## orthorhombic HfZr₃O₈ in No. 38, +1.5% biaxial strain in the (001) plane, other dimensions held
PET-OMAD-S+D3(BJ) (machine-learned potential) results
strain energy per atom: 8.729 meV/atom
average in-plane stress (σxx + σyy)/2 (tensile > 0): 8.386 GPa

## orthorhombic Sn₂GeSiO₈ in No. 35, -2.4% biaxial strain in the (010) plane
PBEsol results
hole effective mass (harmonic mean over directions): 1.448 mₑ
strain energy per atom: 24.16 meV/atom
average in-plane stress (σxx + σyy)/2 (tensile > 0): -15.93 GPa

## SrMgSe2 in P4/mmm
AM05 results
atomic volume: 26.0 Å3/atom

## tetragonal HfGe₂SnO₈ in No. 115
PBE results
hole effective mass (harmonic mean over directions): 1.276 mₑ

## monoclinic KHAs₂O₆ in No. 14, +1.2% biaxial strain in the (100) plane
PBE results
electron effective mass: 0.56 mₑ

## monoclinic VPt₂Te₆ in No. 12
r²SCAN+rVV10 results
density of states N(E) averaged over approximately EF ± 0.2 eV: 0.343 states/eV per atom
electron spin polarization in an energy window around EF: 18.90 %
maximum spin magnetic moment on a single atom: 2.023 μ_B

## tetragonal CoNiSi₄ in No. 123, -1% uniaxial strain along [001]
PBE results
density of states N(E) averaged over approximately EF ± 0.2 eV: 0.191 states/eV per atom
strain energy per atom: 0.459 meV/atom
σ (uniaxial, tension positive): -1.126 GPa

## tetragonal zirconium monohydride in No. 131, on the lattice of TiH
LDA results
calculated bandgap: 0.00 eV

## hexagonal Hg₃AsSe₄I in No. 186, +3.38% shear strain between [1-100] and [11-20]
MACE-MPA-0+D3(BJ) (machine-learned potential) results
strain energy per atom: 1.620 meV/atom
shearing stress: 0.525 GPa

## Sr2ZrTiO6 in Pmna
vdW-DF2 results
atomic volume: 13.9 Å3/atom

## MgGeAs2 in Pna21
PET-OMat-S (machine-learned potential) results
atomic volume: 25.6 Å3/atom

## tetragonal HfNbO₄ in No. 115, at 20 GPa
PBEsol results
volumetric change: -7.824 %

## tetragonal SnGeSi₁₄ in No. 111
HSE06 results
calculated Eg^dir: 0.841 eV

## PrMn4C4 in P42/n
PBE results
lattice parameter a: 7.072 Å
cell length c: 3.640 Å

## rhombohedral Rb₃Au₃Sb₂ in No. 166, -2.25% uniaxial strain along [0001]
PBE results
atomic volume: 35.1 Å3/atom
lab value: unstrained Rb3Au3Sb2 (R-3m): volume = 32.49 Å³/atom (diffraction)

## W2S3Te in Imm2, +1% uniaxial strain along [100]
PBE+D3(BJ) results
hole effective mass (harmonic mean over directions): 2.191 mₑ
strain energy per atom: 1.154 meV/atom
σ (uniaxial, tension positive): 1.979 GPa

## MgZnGe2O6 in R3
PBEsol results
E_f: -1.94 eV per atom

## monoclinic In₂Al₄Sb₃As₃ in No. 8
r2SCAN results
avg. NN distance at the Sb site (4 neighbors): 2.711 Å

## wurtzite lithium fluoride, +1% biaxial strain in the (0001) plane
WC results
strain energy per atom: 0.415 meV/atom
average in-plane stress (σxx + σyy)/2 (tensile > 0): 0.655 GPa

## α-trigermanium tetranitride
BLYP results
remark: doubtful
hole effective mass (harmonic mean over directions): 1.488 mₑ

## trigonal BaSrHgAs₂ in No. 156, +1.5% uniaxial strain along [1-100]
PBE results
calculated bandgap: 0.00 eV

## cubic Ag₃AuCl₄ in No. 215
GFN1-xTB (tight binding) results
lowest zone-center optical phonon frequency (negative if imaginary): 33.90 cm-1

## rock-salt VC in Fm-3m, at 12 GPa
PBEsol results
atomic volume: 8.5 Å3/atom
lab value: VC (Fm-3m) at ambient pressure: volume = 9.14 Å³/atom (diffraction)

## orthorhombic Al₂B₂N₃P in No. 25
rev-vdW-DF2 results
lattice parameter a: 3.004 Å
lattice parameter b: 6.521 Å
cell length c: 5.262 Å
crystal density: 2.393 g cm⁻³
average nearest-neighbor distance: 1.686 Å